Calculated properties

Q: What does GGA-PBE give for Au2Na in Fd-3m, No. 227 ((001) in-plane biaxial strain of -1.5%, no out-of-plane cell relaxation)?
A: The calculated band gap is 0.00 eV.

Q: What does GFN1-xTB (tight binding) give for an isolated sheet of WNbSe3S (+0.8% equibiaxial in-plane strain)?
A: The density of states within about 0.2 eV of the Fermi level is 0.732 states/eV per atom, the energy relative to the unstrained cell is 1.132 meV/atom and the mean in-plane stress, positive in tension is 0.632 N/m.

Task: estimate the GGA-PBEsol result for V3TiO8 in P2/m, No. 10 ((001) biaxial strain, ε = +1%).
Answer: volume 9.9 Å³ per atom

Task: estimate the PET-OMat-S (machine-learned potential) result for hexagonal lutetia ((0001) biaxial strain, ε = +1.5%).
Answer: volume 12.8 Å³ per atom
When unstrained Lu2O3 (I213) is measured, the volume is 13.94 Å³/atom (diffraction).

Q: What does GGA-PBEsol give for Cu3GaN in Pm-3m (at 5 GPa)?
A: The density of states within about 0.2 eV of the Fermi level is 0.365 states/eV per atom.

Task: estimate the MACE-MPA-0 (machine-learned potential) result for MoNbSi4 in Cmme, No. 67.
Answer: volume 14.0 Å³ per atom

Q: What does GGA-PBE give for CuInSe2 in C2/m?
A: The volume is 21.0 Å³ per atom.
When CuInSe2 (I-42d) is measured, the volume is 24.24 Å³/atom (diffraction).

Task: estimate the DFT-LDA result for In2AsBr in P-6m2, No. 187 (remark: doubtful: the gap is so narrow that the bands may be inverted).
Answer: hole mass (harmonic mean over directions) 0.928 m_e

Q: What does GGA-PBE give for delafossite copper indium oxide in R-3m, No. 166 ((0001) biaxial strain, ε = +0.75%)?
A: The energy relative to the unstrained cell is 0.853 meV/atom and the mean in-plane stress, positive in tension is 1.270 GPa.

Q: What does MS2 give for AlGa2LuS6 in R3, No. 146?
A: The hole mass (harmonic mean over directions) is 0.960 m_e.

Task: estimate the rev-vdW-DF2 result for Al3B3N4Sb2 in P3m1, No. 156.
Answer: volume 15.3 Å³ per atom

Q: What does GGA-PBEsol give for Co2FeMn in Imm2, No. 44?
A: The density of states within about 0.2 eV of the Fermi level is 0.974 states/eV per atom, the mean Fermi velocity is 2.833 10⁵ m/s, the spin polarisation near the Fermi level is 11.95 % and the largest spin moment on one atom is 2.728 μB.

Task: estimate the GGA-PBE result for manganese diboride in P6/mmm, No. 191 (remark: not the ground state).
Answer: lowest optical phonon at the zone centre (negative if imaginary) 375.4 cm⁻¹

Q: What does GGA-PBE give for hcp metallic lead?
A: The volume is 31.7 Å³ per atom.
Experiment gives Pb (P63/mmc) a volume of 29.31 Å³/atom (diffraction).

Q: What does LAK give for ScAl3O6 in R3 (remark: doubtful: it includes the strain energy of another functional's geometry)?
A: The formation energy is -3.42 eV per atom.

Q: What does GW (G0W0 from PBEsol) give for cristobalite-type BAsO4 in I-4?
A: The calculated smallest direct gap is 7.790 eV.

Task: estimate the SevenNet-0 (machine-learned potential) result for BiHfSrKO6 in P4/nmm, No. 129.
Answer: highest zone-centre vibration of the computed cell 766.3 cm⁻¹ and energy relative to the F-43m order 24.55 meV/atom

Task: estimate the PET-MAD-S 1.6 (machine-learned potential) result for Ag6CSe in P-6m2, No. 187.
Answer: lowest optical phonon at the zone centre (negative if imaginary) -198.8 cm⁻¹

Task: estimate the GGA-PBE result for FeLiP in P4/nmm, No. 129.
Answer: formation energy -0.67 eV per atom

Q: What does r²SCAN give for Li6CSe in P-6m2, No. 187 (9 GPa)?
A: The calculated band gap is 0.00 eV.

Task: estimate the RPBE result for Zn4Cu2AuPt in Pmmm, No. 47.
Answer: density of states within about 0.2 eV of the Fermi level 0.266 states/eV per atom

Task: estimate the vdW-DF-cx result for Y2GeSiO7 in Cm, No. 8 (uniaxially strained by +0.75% along [001]) (remark: doubtful).
Answer: hole mass (harmonic mean over directions) 3.247 m_e

Q: What does r²SCAN give for BiLiCs2Cl6 in Fm-3m, No. 225?
A: The volume is 29.7 Å³ per atom.

Q: What does GGA-PBE give for MoWN2 in P63/mmc, No. 194?
A: The lattice constant a is 2.854 Å, the lattice constant c is 11.53 Å, the density is 12.57 g/cm³, the mean distance to the nearest neighbour is 2.177 Å, the shortest distance from N to its first shell of neighbours is 2.166 Å and the longest distance from N to its first shell of neighbours is 2.213 Å.